Computed values

DFT (r2SCAN) predicts that FeIr2Be (Fm-3m) has a formation enthalpy of -0.37 eV atom⁻¹.
DFT (r2SCAN) predicts that N5 Sc3 Ti3 (P2₁/m) has a magnetic moment per atom of 0.00 μ_B/atom.
r2SCAN+rVV10 predicts that O3 Te1 (Pnma) has a V/N of 11.6 Å³ per atom. Experimentally, O3 Te1 (R-3c) has a volume of 11.35 Å³/atom (diffraction).
DFT (r2SCAN) predicts that Cs2 Ni1 Sb2 (Cmcm) has a B_0 of 16 GPa.
DFT (r2SCAN) gives In1 N6 Re3 (P-62m) a computed E_g of 0.00 eV.
DFT (r2SCAN) gives Ba1 O4 Si1 Zn1 (P6₃) a formation enthalpy of -2.79 eV atom⁻¹.
r2SCAN+rVV10 predicts that Al3 Ga2 Li1 Se6 Te2 (C2) has a magnetic moment per atom of 0.00 μ_B/atom.
DFT (r2SCAN) predicts that the (101) facet of alpha-cristobalite SiO₂ has a VBM depth below vacuum of 8.62 eV. In experiments on SiO2 (amorphous), the ionisation energy is 9.4 eV.
DFT (r2SCAN) gives Ge9 Li2 Mg15 Sc1 (F222) a B_0 of 54 GPa.
DFT (r2SCAN) predicts that the (0001) facet of ilmenite-type ZnTiO₃ has a surface energy of 0.73 J/m2.
DFT (r2SCAN) predicts that Ge2 Mn5 (Ibam) has a computed E_g of 0.00 eV.
r2SCAN+rVV10 predicts that K1 La3 Pd2 Te3 (P-3m1) has a formation enthalpy of -1.41 eV atom⁻¹.
DFT (r2SCAN) predicts that KAg2SbO4 (P4122) has a V/N of 14.8 Å³ per atom.
DFT (r2SCAN) predicts that the (11-20) facet of B1 Ge3 Hf5 (P6₃/mcm) has a work function of 4.36 eV.
DFT (r2SCAN) gives As1 Ca1 Fe2 N1 (Cmcm) a V/N of 14.4 Å³ per atom.
DFT (r2SCAN) gives ScGe (P-62m) a B_0 of 83 GPa.
DFT (r2SCAN) predicts that Pt4 Tc1 (I4/m) has a G of 100 GPa and a modulus of elasticity in tension of 267 GPa.
DFT (r2SCAN) gives MgIn2GeN4 (I-42m) a B_0 of 149 GPa.
DFT (r2SCAN) gives N3 O2 Rb1 Zr4 (R3m) a magnetic moment per atom of 0.00 μ_B/atom.
hybrid DFT (HSE06) gives Mg4 N4 Zr1 (P-1) a computed E_g of 2.41 eV.
DFT (r2SCAN) predicts that the (10-12) facet of Au1 N1 Ni3 (P6₃/mmc) (no spin) has a surface energy of 1.54 J/m2.
r2SCAN+D4 gives the (11-1) facet of (C₁₆H₁₇ONSe)(C₁₆H₁₇O₂N) (P1) a surface energy of 0.12 J/m2.
r2SCAN+rVV10 predicts that AuIn3As2Te2 (P-4m2) has a V/N of 30.4 Å³ per atom.
DFT (r2SCAN) predicts that Sr7Ag24BeF48 (Cm) has a V/N of 16.7 Å³ per atom.